Simulation summary

r²SCAN+rVV10 gives Ag2CdSnTe3S (P1) a calculated band-gap energy of 0.45 eV.
HSE06 gives CdPo (F-43m) a calculated band-gap energy of 0.18 eV.
HSE06 predicts that Ge(SeO3)2 (P21/c) has a calculated band-gap energy of 5.77 eV. In experiments on Ge(SeO3)2 (P21/c), the band gap is 5.27 eV (powder, optical diffuse reflectance).
r2SCAN gives beta-WB (spin polarisation off) a calculated band-gap energy of 0.00 eV. In the lab, WB (β, orthorhombic Bf CrB-type, Cmcm) shows a band gap of 0 eV (metallic, no gap).
HSE06+D3 predicts that Ba3Ga4O9 (P-1) has a calculated band-gap energy of 4.76 eV.
HSE06 gives alpha-Li2O a calculated band-gap energy of 6.65 eV. Experiment gives it an optical gap of 6.6 eV (optical absorption).
HSE06 gives cubic perovskite SrTiO3 a calculated band-gap energy of 3.34 eV. When it is measured, the band gap is 3.2 eV (cubic perovskite).
HSE06 predicts that Mg4Al3Cr4SbS16 (P2/m) has a calculated band-gap energy of 1.15 eV.
HSE06 gives Cu2InBSe4 (I-4) a calculated band-gap energy of 1.71 eV.
r²SCAN+rVV10 predicts that Sc4BiS2 (Cmcm) has a calculated band-gap energy of 0.00 eV.
HSE06 gives Rb2ZrO(P2O7) (Pnma) a calculated band-gap energy of 6.60 eV.
HSE06 gives ordered Ga0.5Al0.5N (Pna21) a calculated band-gap energy of 4.44 eV.
HSE06 gives Lu2GeTe (I41/amd) a calculated band-gap energy of 0.00 eV.
r2SCAN gives Mg2CdSe3 (Cmc21) a calculated band-gap energy of 2.56 eV.
HSE06 predicts that Bi2MnScO6 (C2/c) has a calculated band-gap energy of 3.38 eV.
r²SCANh gives n = 3 Ruddlesden–Popper Sr4Ti3O10 a calculated band-gap energy of 3.12 eV. Measurements on Sr4Ti3O10 (I4/mmm) find a band gap of 3.39 eV (film, 49.3 nm, in the basal plane, ellipsometry and reflectivity).